Computed values

Q: What does LDA give for the Ni2AuAg(010) surface (No. 12) (film thickness 8.3 Å)?
A: The net moment is 0.23 μB per atom.

Task: estimate the r2SCAN result for the (110) surface of CoPd (Pmmm) (4.2 Å film).
Answer: net moment 1.17 μB per atom

Task: estimate the PBEsol result for the (110) surface plane of FeB (iron monoboride) (No. 141) (film thickness 4.1 Å).
Answer: net moment 0.65 μB per atom

Q: What does PBEsol give for a (001) film of SrO (about 13 Å thick, with Mn for the outermost Sr)?
A: The net moment is 1.00 μB per atom.

Q: What does revPBE give for the (001) surface plane of Ni (nickel) (film thickness 10.4 Å) (remark: doubtful)?
A: The net moment is 0.66 μB per atom.

Task: estimate the PBE result for the CoFe(010) surface (No. 65) (film thickness 16.1 Å).
Answer: net moment 2.25 μB per atom

Task: estimate the PBE+D3(BJ) result for a 2D form of 1T-vanadium ditelluride (2 layers thick).
Answer: net moment 0.22 μB per atom

Task: estimate the PBEsol result for a slab cut parallel to the (100) plane of TiSi (titanium monosilicide) (≈13 Å thick, Si → Cu substitution at the outermost Si sites).
Answer: net moment 0.09 μB per atom

Task: estimate the PBE result for a slab cut parallel to the (100) plane of Ag2NiSn (slab thickness of about 9 Å, indexed in the ordered cell, Ni atoms nearest the surface replaced with Co).
Answer: net moment 0.16 μB per atom

Task: estimate the PBE result for Co2B (I4/mcm).
Answer: net moment 0.68 μB per atom
As measured, it has a saturation moment per atom of 0.507 μB (Al2Cu type, bulk magnetic measurements).

Task: estimate the LDA result for the Fe2CoNi(110) surface (No. 47) (film thickness 7.9 Å).
Answer: net moment 1.50 μB per atom

Task: estimate the PBEsol+U result for NiHfO3 (No. 148).
Answer: net moment 0.40 μB per atom

Task: estimate the PBE result for MnNi2In (No. 225).
Answer: net moment 1.07 μB per atom
When it is measured, the saturation moment per atom is 1.028 μB (5 K, SQUID magnetometry).

Q: What does LDA give for TiMn2B6 (No. 166)?
A: The net moment is 0.37 μB per atom.

Q: What does rev-vdW-DF2 give for MnTiSe3 (No. 160) (remark: not the ground state)?
A: The net moment is 0.92 μB per atom.

Q: What does PBEsol give for the FeCo5(001) surface (No. 10) (film thickness 12.0 Å)?
A: The net moment is 1.79 μB per atom.

Task: estimate the r2SCAN result for the Ru2CoNi(110) surface (No. 47) (film thickness 8.4 Å).
Answer: net moment 0.56 μB per atom

Q: What does vdW-DF-C09 give for the CoAgCu2(11-20) surface (No. 187) (film thickness 7.8 Å)?
A: The net moment is 0.41 μB per atom.

Q: What does LDA give for the CaMnSi(100) surface (No. 129) (film thickness 7.9 Å)?
A: The net moment is 0.66 μB per atom.

Task: estimate the LDA result for a 2D form of Mn2SbPSe6 (No. 146) (layer count 1).
Answer: net moment 0.80 μB per atom

Task: estimate the PBE result for the MnZnPd2(110) surface (No. 47) (film thickness 4.5 Å).
Answer: net moment 1.13 μB per atom

Q: What does PBEsol give for the (111) surface plane of Co (cobalt) (No. 225) (film thickness 18.3 Å)?
A: The net moment is 1.69 μB per atom.

Task: estimate the PBEsol result for the VMnSi4(100) surface (No. 12) (film thickness 3.8 Å).
Answer: net moment 0.32 μB per atom

Q: What does HSEsol give for Ti2CrN3 (Immm)?
A: The net moment is 0.32 μB per atom.